{"formula": "InZnCuSb2", "sg": "Pmmm, orthorhombic", "xc": "PET-OMat-S (machine-learned potential)", "volume per atom [Å³ per atom]": 23.6}
{"formula": "ScNbO4", "sg": "Cmmm", "case": "+1.5% uniaxial strain along [100]", "xc": "DFT-PBE", "volume per atom [Å³ per atom]": 12.2}
{"formula": "diamond cubic Sn", "case": "uniaxial [001] strain of -1.6%", "xc": "GFN1-xTB (tight binding)", "volume per atom [Å³ per atom]": 34.3, "experiment": "unstrained Sn (Fd-3m): volume = 34.19 Å³/atom (diffraction)"}
{"formula": "austenite (Fe)", "xc": "DFT-PBEsol", "remark": "not the ground state; doubtful", "volume per atom [Å³ per atom]": 9.8, "experiment": "volume = 11.58 Å³/atom (diffraction)"}
{"formula": "Ag2Pb2CTe", "sg": "P-6m2, hexagonal", "xc": "DFT-PBEsol", "volume per atom [Å³ per atom]": 23.1}
{"formula": "AlB2-type YSi2", "xc": "DFT-r2SCAN", "volume per atom [Å³ per atom]": 19.1, "experiment": "volume = 17.71 Å³/atom (diffraction)"}
{"formula": "Al2B2N3P", "sg": "P3m1", "xc": "PBE+D3(BJ)", "volume per atom [Å³ per atom]": 11.3}
{"formula": "alpha-WB", "sg": "I4_1/amd, tetragonal", "case": "uniaxial [001] strain of -1.5%", "xc": "DFT-PBEsol", "volume per atom [Å³ per atom]": 10.2, "experiment": "unstrained WB (I41/amd): volume = 10.27 Å³/atom (diffraction)"}
{"formula": "TaIrAl2", "sg": "I-4m2", "case": "-2.4% uniaxial strain along [110]", "xc": "DFT-PBEsol", "volume per atom [Å³ per atom]": 14.9}
{"formula": "hexagonal CrSi2", "case": "(0001)-plane biaxial strain: -1.5%", "xc": "DFT-r2SCAN", "volume per atom [Å³ per atom]": 11.3, "experiment": "unstrained CrSi2 (P6422): volume = 12.02 Å³/atom (diffraction)"}
{"formula": "Cu3Te2", "sg": "P4mm, tetragonal", "xc": "DFT-r2SCAN", "volume per atom [Å³ per atom]": 19.6}
{"formula": "Co2Al2WTi", "sg": "Imm2, orthorhombic", "xc": "MACE-MPA-0 (machine-learned potential)", "volume per atom [Å³ per atom]": 13.3}